Task: estimate the GW (G0W0 from PBE) result for Ga1 N3 Sc1 Y1 [P3m1].
Answer: theoretical energy band gap 1.59 eV

Task: estimate the WC result for In2 O3 [C2/m].
Answer: theoretical energy band gap 0.61 eV
Measurements on In2 O3 (cubic bixbyite, Ia-3) find a band gap of 2.7 eV (single crystal, photoemission).

Task: estimate the PBE result for α-Si3N4 (+1.2% (0001) biaxial strain).
Answer: theoretical energy band gap 4.43 eV
Experiment gives unstrained Si3N4 (P31c) an optical gap of 5.6 eV (powder, diffuse reflectance edge).

Task: estimate the HSE06@PBE result for Pb1 S1 Se1 Zn1 [P3m1] (with the lattice vectors of PbCdSSe) (remark: doubtful: the gap is so narrow that the bands may be crossed or inverted).
Answer: theoretical energy band gap 0.10 eV

Q: What does PBE+D3 give for ordered GaP0.25Sb0.75 [Amm2]?
A: The theoretical energy band gap is 0.00 eV.

Q: What does PBE0@PBE give for Cd1 Hf2 Mg1 O6 [R3] (+2.25% [0001]/[11-20] shear strain)?
A: The theoretical energy band gap is 6.02 eV.

Task: estimate the PBE+SOC result for ordered Si0.5Ge0.5 [Pmm2].
Answer: theoretical energy band gap 0.47 eV
In experiments on Si0.5Ge0.5 (alloy, amorphous), the optical gap is 1.45 eV (film, hydrogenated a-Si,Ge:H, about 50 at.% Ge, glow discharge, Tauc plot).

Task: estimate the PBEsol result for Ti2TaW3 [P3m1] (+0.8% biaxial strain in the (0001) plane).
Answer: theoretical energy band gap 0.00 eV

Task: estimate the LAK result for B1 In1 P1 Sb1 [P3m1].
Answer: theoretical energy band gap 0.00 eV

Task: estimate the TPSS result for Fe1 La2 O6 Sc1 [P4/mmm].
Answer: theoretical energy band gap 0.00 eV

Task: estimate the r2SCAN result for TiO2 [P3221].
Answer: theoretical energy band gap 3.90 eV
Experimentally, TiO2 (anatase, I41/amd) has a band gap of 3.2 eV.

Q: What does PBE give for Ba1 O6 Sr1 Ti2 [Pm] (+0.8% (100) biaxial strain)?
A: The theoretical energy band gap is 1.89 eV.
As measured, Ba0.5Sr0.5TiO3 (alloy, Pm-3m) has an optical gap of 3.05 eV (film, spin-coated at 5500 rpm on Si, annealed at 850 C, Tauc plot from reflectance).

Task: estimate the PBEsol result for O8 Si1 Zr3 [Pmm2].
Answer: theoretical energy band gap 2.95 eV

Q: What does HSE06@PBE give for CuAu-ordered Ga0.5Al0.5N (uniaxially strained by +1.5% along [001])?
A: The theoretical energy band gap is 3.88 eV.

Task: estimate the PBE0 result for Ga1 Sb1.
Answer: theoretical energy band gap 1.34 eV
Experiment gives it a band gap of 0.72 eV (cubic, 300 K).

Q: What does PBEsol0 give for Al1 N3 Sc1 Y1 [Imm2] (with the lattice vectors of YScGaN3)?
A: The theoretical energy band gap is 2.27 eV.